| Compound | Symmetry | Method | Volume [Å³ per atom] | expt. |
|---|---|---|---|---|
| hexagonal KCuSe | P63/mmc, #194 | hybrid DFT (HSE06) | 24.6 | volume = 24.06 Å³/atom (diffraction) |